Simulation summary

* Ca3RhN3 (space group Cmcm): DFT-r2SCAN bulk modulus B0 96 GPa
* AgMgZnF6 (space group C2/c): r²SCAN shifted to the HSE06 gap refractive index n at 33° from [100] (λ = 589 nm) 1.70, real part of the refractive index for E ∥ b at 589 nm 1.70, n at 589 nm along the indicatrix axis 34° from the crystallographic c axis 1.80
* SrNiAgGe (space group P4/nmm): DFT-r2SCAN spectral width of the hyperbolic regime 0.00 eV, absorptive part ε2 of the interband dielectric function averaged from 800 to 2500 nm 24
* Co2ZnGa (space group I4/mmm): DFT-r2SCAN absorptive part ε2 of the interband dielectric function averaged from 800 to 2500 nm 28
* C2H24Co2N22O8 (space group P-1): DFT-HSE06 theoretical Eg (direct) 3.54 eV, theoretical band gap in the presence of spin-orbit coupling 3.54 eV
* Pu3Al (space group Pm-3m): DFT-r2SCAN mean atoms-in-molecules (AIM) charge on Pu 0.33 e, mean atoms-in-molecules (AIM) charge on Al -0.98 e
* C12H13CuNO3 (space group P-1): r²SCAN+rVV10 net magnetization 0.00 Bohr magnetons per atom
* Cs3Ca2SnCl9 (space group P-3m1): r²SCAN+rVV10 average Bader volume of Cs 40.4 Å^3, average Bader volume of Ca 12.6 Å^3, average Bader volume of Sn 20.7 Å^3, average Bader volume of Cl 34.6 Å^3
* Ce3(BO3)2Cl3 (space group P6_3/m): r²SCAN+U B-site Vzz 2.67 ×10²¹ V/m², EFG asymmetry parameter η at the B site 0.00, B NQCC (absolute value) 2.62 MHz, highest ν_NQR(B) 1.31 MHz, O-site Vzz -4.76 ×10²¹ V/m², EFG asymmetry parameter η at the O site 0.96
* LaCu2SnSb (space group P4/nmm): DFT-r2SCAN La 5d partial density of states at the Fermi level per eV per La atom 0.12, La 4f partial density of states at the Fermi level per eV per La atom 0.038, Cu 3d partial density of states at the Fermi level per eV per Cu atom 0.032, Sn 5s partial density of states at the Fermi level per eV per Sn atom 0.044, Sn 5p partial density of states at the Fermi level per eV per Sn atom 0.13, Sb 5s partial density of states at the Fermi level per eV per Sb atom 0.003
* V4Mo2Ge3C3 (space group C2/c): DFT-r2SCAN vanadium 3d occupation number per atom 3.9, normalized first moment of the occupied V 3d projected density of states about EF -2.81 eV, molybdenum 4d occupation number per atom 5.2, normalized first moment of the occupied Mo 4d projected density of states about EF -3.68 eV, germanium 4s occupation number per atom 1.4, normalized first moment of the occupied Ge 4s projected density of states about EF -9.23 eV
* LaTe2 (space group Immm): r²SCAN+rVV10 mean atomic volume 35.3 Å^3/atom; vs measured: LaTe2 (P4/nmm): volume 31.74 Å³/atom (diffraction)
* Pb4GeTe5 (space group I4): r²SCAN+rVV10 convex hull distance ΔE_hull 26 meV per atom, cohesive energy (E_coh) 3.28 eV atom⁻¹, mass density 7.76 g cm⁻³, formation enthalpy with spin-orbit coupling -0.311 eV atom⁻¹
* Sc2MnB6 (space group Pbam): DFT-r2SCAN scandium 3d occupation number per atom 1.9, normalized first moment of the occupied Sc 3d projected density of states about EF -3.42 eV, manganese 3d occupation number per atom 5.7, normalized first moment of the occupied Mn 3d projected density of states about EF -2.83 eV, boron 2p occupation number per atom 2.6, normalized first moment of the occupied B 2p projected density of states about EF -4.73 eV
* Mg3PoO6 (space group R-3): DFT-r2SCAN minimum magnesium–oxygen bond distance d_min 2.03 Å, minimum polonium–oxygen bond distance d_min 2.03 Å
* Sc2P3N7 (space group P-421m): r²SCAN+SOC energy separation of the spin-split valence bands 0.00 meV, conduction band spin-splitting energy 0.00 meV
* Ag2Mn3Br8 (space group R-3m): r²SCAN+U+rVV10 theoretical bandgap 2.92 eV
* TlMnBr2F (space group P4/mmm): DFT-HSE06 theoretical Eg (direct) 2.80 eV, theoretical band gap in the presence of spin-orbit coupling 2.47 eV
* Tl3LaNd2Te6 (space group C2/m): r²SCAN+rVV10 ΔHf -1.28 eV atom⁻¹
* Y5Pt4 (space group Pnma): DFT-r2SCAN Fermi-level DOS including spin-orbit effects 0.69 per eV per atom, E_coh with spin-orbit coupling 5.76 eV atom⁻¹
* Sc2Cr3Si4 (space group P4_12_12): DFT-r2SCAN mean atomic volume 14.5 Å^3/atom
* La3ZnAl2 (space group P4/mmm): DFT-r2SCAN ΔHf -0.36 eV atom⁻¹
* CaY2Au6 (space group P6/mmm): DFT-r2SCAN spectral width of the hyperbolic regime 0.00 eV, absorptive part ε2 of the interband dielectric function averaged from 800 to 2500 nm 28
* BaRuO5 (space group R-3c): DFT-r2SCAN Ru-site Vzz -18.9 ×10²¹ V/m², EFG asymmetry parameter η at the Ru site 0.01, Ru NQCC (absolute value) 211 MHz, highest ν_NQR(Ru) 63.2 MHz